Calculated properties

barium triselenide (P$\bar{4}$2$_{1}$m) (under an applied pressure of 1.5 GPa) was studied in DFT-HSE06, where its calculated band gap equals 2.0 eV. In the lab, BaSe3 (P-421m) at ambient pressure shows a band gap of 1.6 eV (powder, optical absorption edge).
Within DFT-r2SCAN, SrGe2S3 (P-3m1) is found to have a calculated band gap of 1.1 eV.
BaAg$_{4}$La (F$\bar{4}$3m) was studied in DFT-HSE06, where its calculated band gap equals 0.0 eV.
Within r2SCAN+rVV10, Ta3MnRh4 (I4/mmm) is found to have a calculated band gap of 0.0 eV.
Within DD-PBE0, Sr$_{4}$S$_{3}$O (C2/m) is found to have a calculated band gap of 3.7 eV.
Within revTPSS, CuAl$_{4}$Si (R$\bar{3}$m) (constrained to the PtAl$_{4}$Si lattice) is found to have a calculated band gap of 0.0 eV.
Ag3PSe4 (Pmn21) was studied in GW (G₀W₀@r2SCAN), where its calculated band gap equals 1.4 eV.
KNa2CdH5 (Immm) (on the lattice of KNa2MgH5) was studied in WC, where its calculated band gap equals 0.8 eV.
Within DFT-PBEsol, hafnium digermanide (Cmcm) ((010)-plane biaxial strain: -3%) is found to have a calculated band gap of 0.0 eV. As measured, unstrained HfGe2 (Cmcm) has a band gap of 0 eV (a metal, no gap).
Within DFT-PBEsol, zinc orthosilicate-III (+3% [001]/[010] shear strain) is found to have a calculated band gap of 2.7 eV. When unstrained Zn2SiO4 (willemite, R-3) is measured, the band gap is 5.4 eV.
In5AlSb6 (Pmm2) was studied in DFT-HSE06, where its calculated band gap equals 0.6 eV.
titanium(IV) carbide (I4/mmm) was studied in DFT-r2SCAN, where its calculated band gap equals 0.0 eV.
Within DFT-HSE06, Cd$_{4}$Zn$_{4}$S$_{7}$Se (P3m1) (constrained to the Mg$_{4}$Zn$_{4}$S$_{7}$Se lattice) is found to have a calculated band gap of 2.0 eV.
GaRhF6 (R-3) was studied in rev-vdW-DF2, where its calculated band gap equals 1.6 eV.
Within HSE06+D3(BJ), TiSnPtS$_{6}$ (R3) (under an applied pressure of 6 GPa) is found to have a calculated band gap of 0.6 eV.
Al$_{2}$Se$_{5}$ (I4/m) was studied in HISS, where its calculated band gap equals 2.7 eV.
Within DFT-r2SCAN, Ta$_{2}$Nb$_{3}$HfC$_{6}$ (P3m1) is found to have a calculated band gap of 0.0 eV.
Within DFT-r2SCAN, Sr$_{2}$InO$_{3}$Cl (P4/nmm) (constrained to the Ba$_{2}$InO$_{3}$Cl lattice) is found to have a calculated band gap of 2.7 eV.
Within PBEsol+DMFT, Co$_{2}$HfV (P4/mmm) is found to have a calculated band gap of 0.0 eV.
LaPd$_{2}$Au (R$\bar{3}$m) was studied in DFT-r2SCAN, where its calculated band gap equals 0.0 eV.
Within PBEsol+DMFT, Y3Pd2Zn (P4/mmm) is found to have a calculated band gap of 0.0 eV.
Within DFT-HSE06, Ga$_{5}$N$_{2}$As$_{3}$ (R3m) (under an applied pressure of 3 GPa) is found to have a calculated band gap of 0.0 eV.
Within PBEsol0, LiZnN (F-43m) is found to have a calculated band gap of 2.3 eV. Experiment gives it a band gap of 1.98 eV (photoacoustic spectroscopy).
Within vdW-DF3-opt2, Cu$_{2}$ZnGeTe$_{4}$ (I$\bar{4}$) is found to have a calculated band gap of 0.0 eV.
Within DFT-HSE06, CaMg$_{2}$Bi$_{2}$ (P$\bar{3}$m1) ((0001)-plane biaxial strain: -1.5%) is found to have a calculated band gap of 1.2 eV.
Bi$_{2}$Pd (Fm$\bar{3}$m) was studied in optB88-vdW, where its calculated band gap equals 0.0 eV. Experimentally, Bi2Pd (C2/m) has a band gap of 0 eV (a metal, no gap).
ordered Sn$_{0.125}$Si$_{0.875}$ (Pmm2) (under an applied pressure of 0.5 GPa) was studied in HSE12, where its calculated band gap equals 1.0 eV.
KLi3TiS4 (P-43m) was studied in rSCAN, where its calculated band gap equals 3.1 eV.
Within DFT-HSE06, Ba$_{3}$In$_{2}$O$_{6}$ (I4/mmm) (-1% uniaxial strain parallel to [110]) is found to have a calculated band gap of 2.1 eV. Experimentally, unstrained Ba3In2O6 (tetragonal, I4/mmm) has a band gap of 2.8 eV (powder).
ordered Ga$_{0.25}$Al$_{0.75}$N (Amm2) ((001)-plane biaxial strain: -1%) was studied in DFT-HSE06, where its calculated band gap equals 4.4 eV. In experiments on Ga0.25Al0.75N (alloy, wurtzite, P63mc), the band gap is 5.25 eV (film, 300 K, deep-UV photoluminescence).
Within HSE12, MnOsAl (P4/nmm) is found to have a calculated band gap of 0.0 eV.
Within GW (G₀W₀@r2SCAN), BaSr$_{3}$Mg$_{2}$Sb$_{4}$ (Cm) is found to have a calculated band gap of 1.7 eV.